First-principles data

TaCaNO2 in I4/mcm by r2SCAN+D3(BJ) → conduction-band effective mass 0.37 m0
ZnCaBa2O4 in Cmmm by r2SCAN+D4 (remark: doubtful: it includes the strain energy of another functional's geometry) → energy of mixing ΔE_mix (reference states: Ca3ZnO4 and Ba3ZnO4, both in space group Cmmm) 117.1 meV/atom
CoNb2Si2 in Immm by DFT-r2SCAN → density of states N(E) averaged over approximately E_F ± 0.2 eV 0.599 states/eV per atom, directionally averaged bare plasma frequency 3.661 eV, ⟨ρλ⟩ (orientational average) 13.34 10⁻¹⁶ Ω m²
Mg3Cu2In in P4/mmm, -1.5% biaxial strain in the (001) plane by DFT-PBEsol → density of states N(E) averaged over approximately E_F ± 0.2 eV 0.294 states/eV per atom
AlIn2ScN4 in R-3m by DFT-PBEsol → conduction-band effective mass 0.48 m0
Mo4ZrTa in F-43m by DFT-r2SCAN → crystal density 10.32 g/cm^3, nearest-neighbor distance averaged over all atoms 2.802 Å, lattice parameter along the a axis 7.501 Å, mean distance between the tantalum site and the 16 closest atoms 3.144 Å
Al3GaSb4 in Cm by DFT-r2SCAN → mean distance between the antimony site and the 4 closest atoms 2.673 Å
CuPdP2 in P-3m1 by DFT-r2SCAN → atomic volume 15 Å³ per atom
VHfTi2Ge2 in P-4m2 by DFT-HSE06 (remark: without LO-TO splitting) → top zone-centre optical mode 325 cm^-1
B3 BeTe, under +4.5% shear between [110] and [001] by DFT-PBEsol (remark: without LO-TO splitting) → top zone-centre optical mode 482 cm^-1 [experiment: BeTe (F-43m): highest zone-centre phonon 461 cm⁻¹ (film, Raman scattering)]
V3WSi3Ge in Pm by DFT-HSE06 → density of states N(E) averaged over approximately E_F ± 0.2 eV 0.451 states/eV per atom
V2TiTa3N6 in P-6 by DFT-PBEsol → bulk elastic modulus 295 GPa